DFT (r2SCAN) run on TiVMn [Cmcm] finished: computed band gap = 0.00 eV
hybrid DFT (HSE06) run on orthorhombic perovskite LaCrO₃ finished: computed band gap = 4.41 eV [experiment: optical gap 3.4 eV (orthorhombic, optical measurement)]
DFT (r2SCAN) run on Mn₃NiSi₄ [R3] finished: largest atomic moment = 1.85 μB, magnetisation = 0.66 T, size of the spin polarisation at Fermi level = 73 %, lead of parallel spins over the best other order = 11 meV per magnetic atom
a test of r2SCAN's magnetic order (no splitting calculated) run on AgMgPtO₄ [Imma] finished: mean altermagnetic splitting in HSE06 = 0.000 eV
DFT (r2SCAN) run on AgTiF₆ [P1̄] finished: volume = 13.9 Å³/atom [experiment: volume 14.10 Å³/atom (diffraction)]
DFT (PBE) run on Ce₂ScCo₆ [P3̄m1] finished: shear modulus = 29.9 GPa, Young's modulus = 83 GPa
r2SCAN+rVV10 run on Ba₂CuO₂I₂ [P2₁/m] finished: largest atomic moment = 0.49 μB, magnetisation = 0.00 T, lead of parallel spins over the best other order = -90 meV per magnetic atom
DFT (r2SCAN) run on ScFeSi [Pnma] finished: volume = 15.4 Å³/atom
r2SCAN+rVV10 run on RbK₂TbV₂O₈ [P3̄m1] (remark: 4f levels left out) finished: computed band gap = 3.79 eV
hybrid DFT (HSE06) run on Li₃NbSe₄ [P4̄3m] finished: formation energy = -1.15 eV/atom
r2SCAN+rVV10 run on Ba₂MgF₆ [Fm3̄m] finished: magnetic moment = 0.00 μB/atom
HSEsol run on Na6CdSe4 [P63mc] finished: volume = 25.2 Å³/atom
r2SCANh run on CaCdHf₂O₆ [Pmn2₁] finished: formation energy = -3.23 eV/atom
DD-r2SCANH with spin-orbit coupling run on Ag2PdCl6 [R-3] finished: computed band gap = 1.93 eV
DFT (r2SCAN) run on CsZnAsSe₄ [I222] finished: computed band gap = 1.70 eV
DFT (r2SCAN) run on YOI [P4/nmm] finished: density = 5.20 g/cm³, energy above competing phases = -107 meV/atom, cohesive energy = 5.75 eV/atom